First-principles data

* beta-SbO2: GW (G₀W₀@r²SCAN) calculated band gap 4.0 eV [expt.: SbO2 (phase not stated): optical gap 2.95 eV (UV spectroscopy)]
* SrGeSb2O8 [C2/m, No. 12]: HSE06+BSE binding energy of the lowest direct exciton 0.752 eV, energy of the lowest bright exciton 2.967 eV, refractive index at 589 nm with excitons 2.019
* Zn2Rh4Sc2B [I4/mmm, No. 139]: MACE-MPA-0 (machine-learned potential) (remark: without LO-TO splitting) highest zone-center phonon frequency 520 cm⁻¹
* ZnCaAs [C2/m, No. 12]: DFT (LDA) volume 21 Å³ per atom
* TiZrHfTe6 [Cm, No. 8], +1% [010] uniaxial strain: HSE06+D3(BJ) density of states within about 0.2 eV of the Fermi level 0.169 states/eV per atom
* cassiterite (SnO2): DFT (r2SCAN) volume 12 Å³ per atom [expt.: volume 11.91 Å³/atom (diffraction)]
* C28H12F4N4O2S2 [P-1, No. 2], at p = 3 GPa: r²SCAN+D3(BJ) calculated smallest direct gap 0.413 eV
* Pd2Pt6In [Imm2], +1.5% biaxial strain in the (100) plane: SevenNet-l3i5 (machine-learned potential) volume 16 Å³ per atom
* Zn5Cd3S6Te2 [P3m1, No. 156]: DFT (r2SCAN) mean electron effective mass 0.16 electron masses
* Sc2C [P-3m1, No. 164], at p = 16 GPa: HISS calculated band gap 0.0 eV
* Ga2Cu3Ni3 [Pmmm, No. 47], -3% (010) biaxial strain: DFT (PBEsol) density of states within about 0.2 eV of the Fermi level 0.395 states/eV per atom, energy relative to the unstrained cell 17.48 meV/atom, mean in-plane stress, positive in tension -8.704 GPa
* MgScInSiO6 [R3]: HSE12s mean electron effective mass 0.43 electron masses
* Ag2Sb2MnTe6 [C2/m, No. 12]: LDA+SOC net magnetic moment 0.3 μB per atom
* In3Ga4P3Sb4 [R3m], +0.75% uniaxial strain along [0001]: DFT (r2SCAN) lattice constant a 4.254 Å, lattice constant c 74.29 Å, density 5.148 g/cm³, mean distance to the nearest neighbour 2.566 Å, shortest distance from P to its first shell of neighbours 2.374 Å, longest distance from P to its first shell of neighbours 2.593 Å
* Ca2Sr2Sb2S [I4/mmm, No. 139]: BEEF-vdW hole mass (harmonic mean over directions) 0.368 m_e
* BaC2 [C2/c, No. 15]: DFT (r2SCAN) lattice constant a 7.580 Å, lattice constant b 4.753 Å, density 3.823 g/cm³, mean distance to the nearest neighbour 1.826 Å, β of the conventional cell 109.1 ° [expt.: BaC2 (tetragonal, I4/mmm): density 3.895 g/cm³ (X-ray)]